Calculated properties

Compound, Space group, Case, Theory, Remark, Result, measured
MgCd3Se2Te2, Cm, -, DFT (PBEsol), -, directional harmonic mean hole mass ⟨1/mh*⟩⁻¹ 0.204 m₀; VRH shear modulus G 14.27 GPa; Hill-averaged Young's modulus 38.70 GPa; maximum zone-centre vibrational frequency of the computational cell 277.5 1/cm; Poisson's ratio from the Hill-averaged bulk and shear moduli 0.356; polycrystalline longitudinal sound velocity 3.487 km/s, -
Pt4Ag, "I4/m, No. 87", -, r2SCAN meta-GGA, -, cell parameter a 6.368 Å; c lattice constant 3.847 Å; density 18.91 g/cm^3; mean distance to the closest neighbouring atom 2.757 Å; average distance between Ag and its 12 nearest neighbours 2.811 Å, -
L12 YTl3, -, "(1 1 1)-oriented surface, film thickness 10.8 Å", sX-LDA, doubtful, density of states within about 0.2 eV of the Fermi energy 0.585 states/eV per atom, -
InSb-IV, Cmcm, -, mBEEF, doubtful, density of states within about 0.4 eV of the Fermi energy 0.352 states/eV per atom, -
FeAl6, Cmcm, "Pt substituting for Fe, 1 in 4", r2SCAN meta-GGA, -, energy of substitution -1.18 eV, -
C3NH5Br, "P-1, No. 2", -, HSE06+D3, -, V/N 10.8 Å^3/atom, "volume = 10.66 Å³/atom (100 K, diffraction)"
Pt2Al3, "P-3m1, No. 164", "Ru_Pt defect, 1 in every 18 substituted", vdW-DF2, doubtful: it includes the strain energy of another functional's geometry, energy of substitution 0.93 eV, -
YZn2Sn2, "Cmcm, No. 63", "(0 0 1)-oriented surface, film thickness 8.6 Å", r2SCAN meta-GGA, -, E_vac − EF 4.04 eV, -
Sn2TiO4, "P42/mbc, No. 135", "P_Sn defect, 1 in every 8 substituted", revPBE0, "doubtful: the cells may be in different spin or electronic states, so their differences needn't come from the stated change", computed width of the largest electronic gap close to EF 1.573 eV; net μ_spin per cell 0.000 μB; maximum site-projected spin moment 0.000 μB, "Sn2TiO4 (P42/mbc): optical gap = 1.5 eV (roughly, the onset of the photovoltage, at an unstated temperature, by surface photovoltage spectroscopy, on a powder)"
K3ReH6, Fm-3m, "(110) surface, 9.0 Å film", PBEsol+SOC, doubtful, magnetization M 0.10 Bohr magnetons per atom, -
NaHgSe, "C2/m, No. 12", -, PET-OMat-S (machine-learned potential), -, E_form -0.60 eV/atom, -
ordered BeGeP0.5SbAs0.5, "P1, No. 1", -, HSE06 hybrid DFT, -, V/N 21.6 Å^3/atom, -
Mg2ZnSi, "Amm2, No. 38", "(0 1 0)-oriented surface, film thickness 9.7 Å", HISS, -, E_vac − EF 4.18 eV, -
ordered LaSe0.8S0.2, "I4/mmm, No. 139", -, DFT (PBEsol), -, compression modulus 79 GPa, -
awaruite (Ni3Fe), -, "Pd_Ni defect, 1 in every 24 substituted", PET-OMat-S (machine-learned potential), -, energy of substitution 0.21 eV, -
BaLaTe2, "P4/mmm, No. 123", -, HSE06 hybrid DFT, -, density of states within about 0.4 eV of the Fermi energy 0.385 states/eV per atom, -
InSbTe3, P2/m, -, rev-vdW-DF2, -, V/N 31.8 Å^3/atom, -
ordered CdS0.75Se0.25, "P-4m2, No. 115", -, r2SCAN meta-GGA, -, cell parameter a 4.204 Å; c lattice constant 11.87 Å, -
LiSr3Ru2O9, "P-3, No. 147", "neutral V_Sr defect (site 1 of 2), 45-site supercell", r2SCAN+SOC, -, density of states within about 0.4 eV of the Fermi energy 0.533 states/eV per atom, -
cubic cadmium selenide, "F-43m, No. 216", "(1 1 0)-oriented surface, film thickness 10.8 Å", r2SCAN+rVV10, -, valence band maximum below the vacuum level 5.96 eV, "CdSe (phase not stated): ionisation energy = 6.62 eV (single crystal, (110) face, 1x1 surface)"
LiLuTe2, "R-3m, No. 166", "(11-20)-oriented surface, film thickness 18.9 Å", r2SCAN+SOC, doubtful: it includes the strain energy of another functional's geometry, surface energy 0.64 J m-2, -
Pt4Au, "I4/m, No. 87", "(1 0 1)-oriented surface, film thickness 10.0 Å", r2SCAN meta-GGA, -, density of states within about 0.2 eV of the Fermi energy 1.373 states/eV per atom, -
LiBaSb, P63/mmc, "Zn substituting for Li, 1 in 8", PBEsol+D3(BJ), doubtful, net μ_spin per cell 0.446 μB; maximum site-projected spin moment 0.022 μB, -
Ti4VAl2C3, "R-3m, No. 166", "B_C defect (next to 3 Ti and 3 V), 1 in every 12 substituted", HSE06 hybrid DFT, -, density of states within about 0.4 eV of the Fermi energy 0.269 states/eV per atom, -
Co3Pd5, P4/mmm, "Ir substituting for Co (site 2 of 2), 16.7% Ir", r2SCAN meta-GGA, -, density of states within about 0.4 eV of the Fermi energy 0.845 states/eV per atom; spin polarization P close to the Fermi level -50.26 %; net μ_spin per cell 15.07 μB; maximum site-projected spin moment 2.288 μB, -
ordered HgSe0.5Te0.5, "R3m, No. 160", "neutral Se_i defect, 32-atom host supercell, chemical potentials taken from the elemental phases", DFT-LDA, doubtful: it includes the strain energy of another functional's geometry, ΔEf 1.44 eV, -
Ga2Al2As3Sb, P3m1, -, M06-SX, -, computed width of the largest electronic gap close to EF 0.803 eV; computed HOMO-LUMO energy gap ΔEHL 0.803 eV, -
Mg2Cd2Se3Te, R3m, "(11-20) surface, 6.5 Å film", DFT (PBEsol), -, surface energy 0.40 J m-2, -
ScZr2Al, "P4/mmm, No. 123", -, WC, -, density of states within about 0.4 eV of the Fermi energy 0.940 states/eV per atom, -
CaSnTeO6, "P312, No. 149", "(11-20)-oriented surface, film thickness 5.3 Å", DFT (PBEsol), -, valence band maximum below the vacuum level 7.04 eV, -
Ni2HfGe2, "P4/nmm, No. 129", -, DFT-LDA, doubtful: it includes the strain energy of another functional's geometry, E_form -0.55 eV/atom, -
MgLa2InN, "P4/mmm, No. 123", "Fe_Mg defect, 1 in every 6 substituted", r2SCAN meta-GGA, -, energy of substitution 1.07 eV, -